DFT results

NbWCSi (R3m) by MACE-MPA-0 (machine-learned potential) -> shear modulus (Hill average) 59.38 GPa, Young's modulus (Hill average) 159.5 GPa, elastic constant C11 260.7 GPa, elastic constant C12 120.8 GPa, elastic constant C13 133.6 GPa, elastic constant C33 229.4 GPa
SnZrSe4 (P-3m1) by PBE+D3(BJ) -> shear modulus (Hill average) 22.08 GPa, Young's modulus (Hill average) 54.75 GPa, elastic constant C11 109.8 GPa, elastic constant C12 26.21 GPa, elastic constant C13 12.00 GPa, elastic constant C33 39.07 GPa
PbMgSSe (R3m) by PET-OMAD-S (machine-learned potential) -> shear modulus (Hill average) 31.00 GPa, Young's modulus (Hill average) 79.08 GPa, elastic constant C11 93.09 GPa, elastic constant C12 36.87 GPa, elastic constant C13 42.35 GPa, elastic constant C33 100.0 GPa
Pd by MEAM (force field) -> shear modulus (Hill average) 49.76 GPa, Young's modulus (Hill average) 137.6 GPa, elastic constant C11 234.7 GPa, elastic constant C12 176.8 GPa, elastic constant C44 71.52 GPa, Poisson's ratio (Hill average) 0.383 [lab value: shear modulus = 43 GPa (polycrystal, 298 K, coarse-grained, ultrasonic), Young's modulus = 123 GPa (polycrystal, 293 K), C11 = 227.1 GPa (single crystal, 300 K), C12 = 177.1 GPa (single crystal, 293 K, ultrasonic), C44 = 71.2 GPa (0 K, adiabatic), Poisson's ratio = 0.393 (polycrystal, static optical interferometry)]